DFT results

- LiRuP2O6 in R3: SevenNet-l3i5 (machine-learned potential) (remark: doubtful: it relaxed to a cell whose proportions differ from the given one's by over 8%) lowest optical phonon at the zone centre (negative if imaginary) 46.03 cm⁻¹
- LaZnCd in No. 194: PET-OMat-S (machine-learned potential) shear modulus (Hill average) 18.94 GPa, Young's modulus (Hill average) 50.05 GPa, highest zone-centre vibration of the computed cell 149.9 cm⁻¹, Poisson's ratio (Hill average) 0.322, longitudinal speed of sound in a polycrystal 3.236 km/s, transverse speed of sound in a polycrystal 1.660 km/s
- Ti3Pt4 in No. 139, uniaxial strain ∥ [100]: +0.8%: GGA-PBEsol volume 15.6 Å³/atom
- RbKP2F8 in C2: GGA-PBEsol (remark: without LO-TO splitting) highest zone-center phonon frequency 768 cm-1
- RuGaGe in No. 216: r2SCAN+rVV10 density of states within about 0.2 eV of the Fermi level 0.529 states/eV per atom, mean Fermi velocity 7.350 10⁵ m/s, Drude plasma energy (mean over directions) 7.108 eV, resistivity times mean free path, ρλ (mean over directions) 7.932 10⁻¹⁶ Ω m²
- Na8SeO3 in No. 221: B3PW91 calculated band gap 3.26 eV
- La2PtPdP2 in No. 187, under biaxial strain of +2% in the (0001) plane: DFT-LDA density of states within about 0.2 eV of the Fermi level 0.300 states/eV per atom, energy relative to the unstrained cell 11.16 meV/atom, mean in-plane stress, positive in tension 4.740 GPa
- ordered Mg0.5Zn0.5Se in No. 115: DFT-LDA formation energy -0.94 eV/atom
- Sc2HfCu2 in No. 164: HSEsol density of states within about 0.2 eV of the Fermi level 0.444 states/eV per atom
- MgCdHgZnSe4 in No. 6: HSE lowest optical phonon at the zone centre (negative if imaginary) 31.15 cm⁻¹
- ordered GaTe0.5Se0.5 in No. 187, uniaxial strain ∥ [11-20]: +2.4%: r²SCAN calculated band gap 0.45 eV; vs observed: GaTe0.5Se0.5 (alloy, monoclinic, C2/m): band gap = 1.8 eV (nanostructure, photoluminescence)
- Ba2PtAgN in No. 123: HSE lowest optical phonon at the zone centre (negative if imaginary) 39.06 cm⁻¹
- Zn5NiO6 in No. 12, sheared by +3% between the [100] and [010] axes: GGA-PBEsol calculated band gap 0.36 eV
- EuGe2-type barium disilicide: r²SCAN volume 25.6 Å³/atom; vs observed: volume = 25.20 Å³/atom (diffraction)
- BaMnO2 in No. 63: MACE-MPA-0 (machine-learned potential) (remark: doubtful: it relaxed to a cell whose proportions differ from the given one's by over 8%; without LO-TO splitting) highest zone-center phonon frequency 466 cm-1
- ScPtNiIn in No. 119: r²SCAN density 10.46 g/cm³, mean distance to the nearest neighbour 2.773 Å, mean distance from In to its 12 nearest neighbours 2.916 Å
- SrLa2Hg3 in No. 123: HSE density of states within about 0.2 eV of the Fermi level 0.772 states/eV per atom, shear modulus (Hill average) 21.23 GPa, Young's modulus (Hill average) 54.65 GPa, elastic constant C11 65.55 GPa, elastic constant C12 32.11 GPa, elastic constant C13 29.95 GPa
- NiWO4 in P2/c: SCAN+rVV10 (remark: not the ground state) largest spin moment on one atom 1.689 μB; vs observed: ordered moment = 2.25 μB (for Ni, by neutron diffraction, on a single crystal)
- aluminium niobate (AlNbO4) in No. 216: r²SCAN formation energy -3.04 eV/atom
- ZrPd2Si2 in No. 139: GGA-PBEsol density of states within about 0.2 eV of the Fermi level 0.539 states/eV per atom, shear modulus (Hill average) 60.58 GPa, Young's modulus (Hill average) 163.1 GPa, elastic constant C11 221.5 GPa, elastic constant C12 138.5 GPa, elastic constant C13 150.9 GPa
- NaLuRuH6 in F-43m, +4.5% shear strain between [110] and [001]: AM05 energy relative to the unstrained cell 3.038 meV/atom, shear stress 2.296 GPa
- SnB2TiS6 in No. 148, under biaxial strain of -0.5% in the (0001) plane: GGA-PBEsol (remark: without LO-TO splitting) highest zone-center phonon frequency 818 cm-1
- RhPt in No. 141: vdW-DF volume 15.5 Å³/atom
- Ag2ZnSiTe4 in No. 121: r2SCAN+rVV10 volume 29.4 Å³/atom
- Y3RuNi2 in No. 123: HSE volume 19.3 Å³/atom
- ordered Ge0.375Si0.625 in No. 121: GFN1-xTB (tight binding) lowest optical phonon at the zone centre (negative if imaginary) 87.45 cm⁻¹
- TlSe-type InGaTe2 in I4/mcm: SCAN (remark: doubtful: it includes the strain energy of another functional's geometry) formation energy -0.30 eV/atom
- BaMg3La2 in No. 123: r²SCAN lattice constant a 4.072 Å, lattice constant c 12.54 Å, density 3.896 g/cm³, mean distance to the nearest neighbour 3.508 Å, shortest distance from Mg to its first shell of neighbours 3.446 Å, longest distance from Mg to its first shell of neighbours 4.072 Å
- TiMoGe2Si2 in No. 38: SevenNet-l3i5 (machine-learned potential) shear modulus (Hill average) 58.33 GPa, Young's modulus (Hill average) 153.5 GPa, Poisson's ratio (Hill average) 0.316, longitudinal speed of sound in a polycrystal 5.806 km/s, transverse speed of sound in a polycrystal 3.011 km/s, elastic Debye temperature 408.2 K
- MnMgC2O6 in No. 148: HSE formation energy -1.94 eV/atom
- Hf3S2SeTe3 in No. 146: HSE (remark: doubtful) calculated smallest direct gap 1.243 eV
- ordered Ta0.8Nb0.2N in No. 187: GGA-PBEsol elastic constant C33 849.3 GPa, elastic constant C44 251.2 GPa, Poisson's ratio (Hill average) 0.214, longitudinal speed of sound in a polycrystal 7.092 km/s, transverse speed of sound in a polycrystal 4.277 km/s, elastic Debye temperature 640.3 K